Q: What does DFT-LDA give for a 2D form of GeBiSbS4?
A: The mean distance to the closest neighbouring atom is 2.642 Å, the z_max − z_min of the atomic positions is 9.802 Å, the unit-cell parameter a is 3.824 Å and the average distance from the S site to the atoms in its nearest-neighbour shell is 2.757 Å.

Task: estimate the GGA-PBEsol result for Pd2FeMn [P4/mmm] (remark: not the ground state).
Answer: total magnetic moment per atom 1.89 μB per atom

Q: What does GGA-PBE give for SnGeSi2P4 [I-4]?
A: The E_form is 0.07 eV/atom.

Q: What does WC give for Al3Ni2Co [P4/mmm] (-1% biaxial strain parallel to (001))?
A: The electronic density of states near the Fermi level (within about 0.4 eV) is 0.506 states/eV per atom and the largest on-site spin moment is 0.001 μB.

Q: What does SevenNet-l3i5 (machine-learned potential) give for PbNa [P4/mmm] (remark: without LO-TO splitting)?
A: The ω_max(Γ) is 143 cm⁻¹.

Task: estimate the DFT-LDA result for ordered Ge0.375Si0.625 [Amm2] (+4.5% biaxial strain parallel to (001)).
Answer: lowest optical-branch frequency at the BZ center (negative for an imaginary mode) 83.00 cm⁻¹

Task: estimate the PET-OMAD-S (machine-learned potential) result for AlW3C2 [P6_3/mmc] (applied [11-20]–[0001] shear of +3.38%).
Answer: elastic strain energy 5.148 meV/atom and τ 3.984 GPa

Q: What does PET-MAD-S 1.6 (machine-learned potential) give for WAs [P6_3mc] (remark: doubtful: the cell is unstable against strain in DFT)?
A: The C11 is 148.6 GPa, the C12 is 159.2 GPa, the C13 is 42.40 GPa, the C33 is 631.5 GPa and the C44 is 30.90 GPa.

Q: What does GGA-PBE give for SnHfSr2O6 [P4/mmm] (remark: doubtful: it includes the strain energy of another functional's geometry)?
A: The E_form is -2.87 eV/atom.

Q: What does r2SCAN meta-GGA give for ordered PtGe0.125Si0.875 [Pm] (-2.25% biaxial strain parallel to (010))?
A: The electronic density of states near the Fermi level (within about 0.4 eV) is 0.224 states/eV per atom and the mean in-plane stress σ∥ (positive = tensile) is -5.492 GPa.

Task: estimate the GGA-PBEsol result for WNb3O8 [Immm] (uniaxial strain ε = -0.5% along [010]).
Answer: atomic volume 11.5 Å³/atom

Task: estimate the PET-OMat-S (machine-learned potential) result for AlInRb2Se4 [I-42m].
Answer: Hill-averaged shear modulus GH 10.04 GPa, Young's modulus (Voigt–Reuss–Hill average) 25.72 GPa, C11 32.39 GPa, C12 10.73 GPa, C13 6.71 GPa and C33 70.27 GPa

Experimentally, unstrained SnS2 (P-3m1) has a smallest direct gap of 2.88 eV (optical measurement).
Task: estimate the HSE06@PBE result for 1T-SnS2 ((0001) biaxial strain, ε∥ = +2.4%, ε⊥ = 0).
Answer: computed minimum vertical band gap 2.070 eV

Task: estimate the MACE-MPA-0 (machine-learned potential) result for ordered Zr0.125Ti0.875N [P2/m] (uniaxial strain ε = +3.6% along [001]).
Answer: atomic volume 10.1 Å³/atom

Q: What does GGA-PBE give for Ti2HfBa3O9 [Cmmm]?
A: The computed minimum vertical band gap is 2.166 eV.

Task: estimate the GGA-PBE result for Ni2TiCoGe4 [Pm] (+3% biaxial strain parallel to (100)).
Answer: electronic density of states near the Fermi level (within about 0.2 eV) 0.498 states/eV per atom, elastic strain energy 4.583 meV/atom and mean in-plane stress σ∥ (positive = tensile) 1.760 GPa

Q: What does AM05 give for Ir2Pt3PdSi3 [Amm2]?
A: The electronic density of states near the Fermi level (within about 0.2 eV) is 0.420 states/eV per atom.

Task: estimate the GGA-PBE result for SnHfO4 [Cmmm] (uniaxial strain ε = +1% along [100]).
Answer: computed minimum vertical band gap 2.089 eV

In the lab, Pt (Fm-3m) shows a volume of 15.09 Å³/atom (diffraction).
Task: estimate the GGA-PBE result for hcp Pt [P6_3/mmc].
Answer: atomic volume 15.8 Å³/atom

Task: estimate the GGA-PBE result for CSi3 [P3m1] (uniaxial strain ε = -0.5% along [0001]).
Answer: lowest optical-branch frequency at the BZ center (negative for an imaginary mode) 133.5 cm⁻¹

Task: estimate the PET-OMAD-S (machine-learned potential) result for B3 BeS.
Answer: atomic volume 14.2 Å³/atom

Q: What does r2SCAN meta-GGA give for Al4Ga3InN8 [Cm] (uniaxial strain ε = +1.5% along [001])?
A: The harmonic mean of the directional hole effective masses is 0.816 m0, the elastic strain energy is 2.270 meV/atom and the applied uniaxial stress (σ > 0 for tension) is 4.412 GPa.

Q: What does GGA-PBEsol give for LuYSi2O7 [C2]?
A: The electron effective mass m* is 0.49 m0.

Q: What does r2SCAN+rVV10 give for PdMn3 [Pm-3m] (remark: not the ground state)?
A: The total magnetic moment per atom is 2.42 μB per atom.